Calculated properties

r2SCAN+rVV10 run on LiBiSn3Te5 [R3m] finished: energy cost of the most favourable interchange of two atoms of different species = 0.01 eV
r2SCAN+rVV10 run on Pb₃BaO₄ [No. 164] finished: magnetization M = 0.00 μ_B/atom
r2SCAN+D4 run on La₃N₂ [No. 164] finished: density = 6.40 g cm⁻³, formation energy with respect to competing phases = 7 meV/atom, N(EF) = 0.47 per eV per atom
r2SCAN+rVV10 run on PbBaSi₂O₆ [No. 63] finished: particle elongation (Gibbs–Wulff construction) = 1.22, flatness of the crystal's equilibrium form = 1.21, percentage of total facet area from the dominant form in the equilibrium morphology = 23 %, average surface energy of the equilibrium crystal shape = 1.03 J/m^2, formation energy of a 5 nm nanoparticle = -2.737 eV/atom, sphericity of the Wulff shape = 0.93
G0W0 with the Bethe-Salpeter equation (from r2SCAN) run on strontium orthoplumbate [No. 55] (remark: estimated for the indirect exciton, with the direct one at 2.86 eV) finished: calculated optical gap E_opt from G_0W_0 plus the Bethe-Salpeter equation = 2.77 eV [lab value: band gap = 1.75 eV (orthorhombic Pbam, powder, 300 K, UV-Vis diffuse reflectance)]
HSE06+D3 run on AlBiSe₃ [No. 14] finished: calculated bandgap = 2.05 eV
r2SCAN meta-GGA run on MgAg₂SiS₄ [No. 7] finished: magnetization M = 0.00 μ_B/atom
derived from HSE06, and from the study of doping limits (r2SCAN, against HSE06's band edges) run on boron carbide [No. 8] finished: energy span from the hole-doping limit to the electron-doping limit = 2.05 eV
r2SCAN meta-GGA run on NiGeSb [No. 61], (0 0 1) slab (remark: on (001), O next to Sb, H to Ni) finished: Ea(H₂O(g) dissociative adsorption, r2SCAN) = 0.79 eV, dissociation barrier of adsorbed H₂O (r2SCAN) = 1.07 eV, r2SCAN saddle-point energy for H₂O dissociation = 0.79 eV, adsorption energy ΔE_ads of H₂O dissociated into neighboring fragments, calculated with r2SCAN = -0.15 eV
r2SCAN, harmonic run on InMg₂N [No. 194] finished: lowest zone-center optical phonon frequency from r2SCAN (imaginary modes shown as negative) = 25 cm⁻¹, r2SCAN maximum zone-center phonon frequency without the nonanalytic correction = 500 cm⁻¹, r2SCAN frequency of the softest cell-doubling mode (imaginary shown as negative) = 12 cm⁻¹, wavenumber of the largest imaginary mode at the r²SCAN level (written as negative, 0 if absent) = 0 cm⁻¹, upper limit of the r2SCAN phonon spectrum = 624 cm⁻¹, average phonon frequency (r2SCAN) = 280 cm⁻¹
r2SCAN meta-GGA run on YLaSe₃ [No. 63] finished: modulus of elasticity in shear = 28 GPa, Young's modulus (Y) = 74 GPa
r2SCAN meta-GGA run on ScAuRa₂O₄ [No. 123], (0 0 1) slab finished: γ_surf = 1.24 J/m^2